{"formula": "rhombohedral Cu3ZnO4(AsO4)", "sg": "No. 160", "xc": "r2SCAN meta-GGA", "average volume per atom [Å³/atom]": 10.4}
{"formula": "TlGaF4", "sg": "I4/mcm", "xc": "r2SCAN meta-GGA", "average volume per atom [Å³/atom]": 14.7}
{"formula": "monoclinic CrVO(PO4)", "sg": "No. 15", "xc": "DFT (PBE)", "average volume per atom [Å³/atom]": 11.2}
{"formula": "tetragonal Rb2RaBr4", "sg": "No. 122", "xc": "r²SCAN+rVV10", "average volume per atom [Å³/atom]": 36.2}
{"formula": "monoclinic Na2Mn2Si2O7", "sg": "No. 5", "lab value": "Na2Mn2Si2O7 (P21/c): volume 12.86 Å³/atom (diffraction)", "xc": "DFT (PBEsol)", "average volume per atom [Å³/atom]": 13.2}
{"formula": "rhombohedral Ba5Sb2O9Cl2", "sg": "No. 166", "xc": "r2SCAN meta-GGA", "average volume per atom [Å³/atom]": 20.8}
{"formula": "monoclinic ordered K0.5Na0.5AlS2", "sg": "No. 5", "xc": "HSEsol", "average volume per atom [Å³/atom]": 24.9}
{"formula": "monoclinic Ba3AgGaGeO8", "sg": "No. 8", "xc": "r²SCAN+U", "average volume per atom [Å³/atom]": 16.0}
{"formula": "hexagonal Laves phase TaV2", "lab value": "TaV2 (Fd-3m): volume 15.29 Å³/atom (diffraction)", "xc": "DFT (PBE)", "average volume per atom [Å³/atom]": 15.1}
{"formula": "SrCaCu", "sg": "Cmcm", "xc": "r2SCAN meta-GGA", "average volume per atom [Å³/atom]": 33.9}
{"formula": "triclinic MnV3O6", "sg": "No. 1", "xc": "r²SCAN+U", "average volume per atom [Å³/atom]": 10.3}
{"formula": "monoclinic AgSi2P3", "sg": "No. 9", "xc": "r2SCAN meta-GGA", "average volume per atom [Å³/atom]": 19.4}
{"formula": "MgAl2Se4 spinel", "xc": "r²SCAN+rVV10", "average volume per atom [Å³/atom]": 22.0}
{"formula": "tetragonal ordered MnSe0.5S0.5", "sg": "No. 122", "xc": "r²SCAN+rVV10", "average volume per atom [Å³/atom]": 22.7}
{"formula": "cubic Ti4Os7Si6", "sg": "No. 229", "xc": "DFT (PBE)", "average volume per atom [Å³/atom]": 14.5}
{"formula": "K2AgVSe4", "sg": "Fddd", "xc": "r²SCAN+rVV10", "average volume per atom [Å³/atom]": 42.2}